orthorhombic MoTi₃Si₈ [Imm2], neutral Mo antisite on the Ti site (Mo_Ti) (site 2 of 2), supercell of 36 atoms / DFT-PBE / avg. 1NN radial relaxation around the defect (+ outward, − inward): -0.013 Å / maximum displacement of a host atom from its unrelaxed position: 0.195 Å
hexagonal Al₇Ni [P6̄m2], (112̄0) facet, 5.7 Å thick / EAM (force field) / surface energy: 1.1 J m-2
ZnAl2Se4 [C2] / DFT-PBEsol / harmonic mean of the directional hole effective masses: 0.394 m0
hexagonal aluminum nitride (AlN) [P6̄m2], freestanding sheet, layer count 1 / rVV10 / average nearest-neighbor distance: 1.807 Å / distance between the outermost atomic planes: 0.000 Å / lattice parameter along the a axis: 3.129 Å
monoclinic iron(III) tantalate (FeTaO₄) [C2/m] / DFT-PBE / atomic volume: 13 A^3/atom
Al2SeS [Pmn21], (100) surface, 7.5 Å film / DFT-PBE / average nearest-neighbor distance: 2.289 Å / extent of the slab's atomic coordinates along the surface normal: 6.311 Å / shortest nearest-neighbor distance: 2.180 Å
orthorhombic MoNbZr₂N₄ [Pmm2], neutral Mo vacancy (V_Mo), pure-element reservoirs, 32-atom supercell / DFT-PBEsol (remark: doubtful: it includes the strain energy of another functional's geometry) / ΔEf: 0.7 eV
c-boron arsenide / DFT-PBE / atomic volume: 14 A^3/atom; vs lab value: volume 13.63 Å³/atom (diffraction)
rhombohedral Cd₃Nb₂Sb₃P [R3m] / LAK (remark: doubtful: it includes the strain energy of another functional's geometry) / energy of mixing ΔE_mix (reference states: Nb₂Cd₃P₄ and Nb₂Cd₃Sb₄, both in space group P4̄3m): -11.80 meV atom⁻¹
tetragonal MoWGeSi₃ [P4mm], neutral Si antisite on the Ge site (Si_Ge), supercell of 24 atoms / DFT (LDA) / avg. 1NN radial relaxation around the defect (+ outward, − inward): -0.021 Å / maximum displacement of a host atom from its unrelaxed position: 0.027 Å
ScAlN2 [Pmmn] / r2SCAN+rVV10 (remark: doubtful: it includes the strain energy of another functional's geometry) / formation enthalpy: -1.8 eV per atom
rhombohedral Ge₃Si₃C₂ [R3m], Ga incorporated on the Si sublattice (Ga_Si) (next to 3 C and 1 Si), 1/12 substitution / DFT-PBE / lattice parameter along the a axis: 3.557 Å / unit-cell edge length c: 36.20 Å / mean dopant–neighbour distance over the 4 closest atoms: 2.285 Å / volumetric strain based on volume per atom: 0.882 %
trigonal hafnium ditelluride (HfTe₂) [P3̄m1] / DFT-r2SCAN / electronic density of states near the Fermi level (within about 0.4 eV): 0.224 states/eV per atom
CuPt-type GaInAs₂, neutral As antisite on the In site (As_In), pure-element reservoirs, 28-atom supercell / DFT-PBE (remark: doubtful: it includes the strain energy of another functional's geometry) / ΔEf: 1.3 eV
orthorhombic NbCrSe₄ [Pmn2₁], freestanding sheet, 2L / DFT-PBE / net magnetic moment μ: 0.4 Bohr magnetons per atom
In₅AlSe₆, freestanding sheet / PBE+D3 (remark: doubtful: it includes the strain energy of another functional's geometry) / formation enthalpy: -0.5 eV per atom
hexagonal WSeTe [P6₃mc], freestanding sheet, 2L / DFT-r2SCAN (remark: doubtful) / VBM depth below vacuum: 5.5 eV
titania-II / DFT-PBEsol / calculated maximum bandgap in the neighbourhood of the Fermi energy: 2.619 eV / calculated energy gap between occupied and unoccupied states: 2.619 eV; vs lab value: TiO2 (Pbcn): band gap 3.18 eV (powder, nanostructure, valence-loss EELS and UV-VIS diffuse reflectance)
tetragonal LaOCl [P4/nmm] / DFT-PBE / lattice parameter along the a axis: 4.129 Å / unit-cell edge length c: 6.986 Å; vs lab value: a = 4.119, c = 6.883 Å (298 K)
2H-WS2 [P63/mmc], neutral S-on-W antisite, 24-atom cell / rev-vdW-DF2 (remark: doubtful: the k-points may have missed a band edge, or a crossing of bands) / calculated energy gap between occupied and unoccupied states: 0.150 eV
chromium trichloride (CrCl₃), freestanding sheet / DFT-PBE / maximum local spin moment: 3.096 μB
orthorhombic CuCoGe₂ [Pmn2₁], (100) facet, 7.1 Å thick / DFT-PBE / average nearest-neighbor distance: 2.350 Å / extent of the slab's atomic coordinates along the surface normal: 5.351 Å / shortest nearest-neighbor distance: 2.308 Å
tetragonal Mn₂BaSb₂ [I4/mmm], (101) facet, 4.2 Å thick / DFT-PBE (remark: not the ground state) / electronic density of states near the Fermi level (within about 0.2 eV): 0.789 states/eV per atom / spin polarisation in the vicinity of the Fermi level: -26.68 % / maximum local spin moment: 3.276 μB
MgPbS2 [Pmmn] / DFT-r2SCAN / atomic volume: 22 A^3/atom
cubic tungsten (W) [Im3̄m], (110) facet, 6.7 Å thick / DFT-PBE / surface energy: 3.4 J m-2; vs lab value: W (Im-3m): mean surface energy 2.9 J/m² (crystal-vapor)
cubic manganese disulfide (MnS₂) [Pa3̄], (001) facet, 5.4 Å thick / DFT-PBEsol / electron work function: 4.7 eV
trigonal GaInP₂ [P3m1], (112̄0) facet, 6.0 Å thick / HSE06@PBE / electron affinity χ: 4.2 eV
rhombohedral GeSb₂Se₂Te₂ [R3̄m], (101̄1) facet, 3.5 Å thick / SevenNet-l3i5 (machine-learned potential) / surface energy: 0.2 J m-2
InNbSi2 [R3m], (11-20) surface, 6.9 Å film / DFT-PBEsol / electronic density of states near the Fermi level (within about 0.2 eV): 0.499 states/eV per atom
marshite (cuprous iodide) / DFT-PBEsol / signed birefringence (nε − nω): 0.000
trigonal TaSi₃C₄ [P3m1], (112̄0) facet, 6.3 Å thick / RPBE / electron affinity χ: 4.0 eV
β-manganese pyrovanadate [C2/m] / PET-OMat-S (machine-learned potential) (remark: not the ground state) / Hill shear modulus: 29.42 GPa / modulus of elasticity (Hill average): 80.13 GPa / Voigt-Reuss-Hill Poisson ratio ν_VRH: 0.362 / longitudinal wave velocity of the polycrystalline aggregate: 6.085 km/s / speed of sound (shear waves, polycrystal): 2.833 km/s / Debye temperature ΘD from the average sound velocity: 400.6 K